Computed values

Ba2ScSbO6 in Fm-3m, cubic, Bi on the Sb site (BiSb), 1 of 4 replaced by HSE06 -> calculated widest gap near the Fermi level 3.476 eV, calculated gap between filled and empty levels 3.476 eV; vs measured: undoped Ba2ScSbO6 (Fm-3m): band gap = 4.2 eV (powder, diffuse reflectance)
TaW4Ir5 in P4/mmm, tetragonal by v2-sregTM -> density of states within about 0.2 eV of the Fermi level 0.516 states/eV per atom
BaZrN2(1 0 0) in P4/nmm, tetragonal, thickness t = 8.3 Å by HSE06 -> mean distance to the nearest neighbour 2.168 Å, distance between the film's outermost nuclei 6.193 Å, shortest distance between two atoms 1.950 Å
1T-ZrTe2 in P-3m1, Li substituting for Zr, 1 in 9 by BEEF-vdW -> density of states within about 0.4 eV of the Fermi level 0.377 states/eV per atom
Cr2SbTe6 in P-31m, (11-20) surface, 14.0 Å film by HSE06 (remark: not the ground state) -> density of states within about 0.2 eV of the Fermi level 0.288 states/eV per atom, spin polarisation near the Fermi level 25.75 %, largest spin moment on one atom 3.179 μB
SrCu in Pnma, orthorhombic, neutral Sr vacancy (VSr) (site 2 of 2), 32-atom host supercell by r2SCAN -> density of states within about 0.4 eV of the Fermi level 0.535 states/eV per atom
TaAgS2 in P6_3/mmc, hexagonal by PBEsol -> volume 18.2 Å³ per atom
Cs2VF6 in Fm-3m, cubic, Cr on the vanadium site (Cr(V)), 1 of 4 replaced by HSE06 (remark: doubtful: the cells may be in different spin or electronic states, so their differences needn't come from the stated change) -> calculated widest gap near the Fermi level 2.407 eV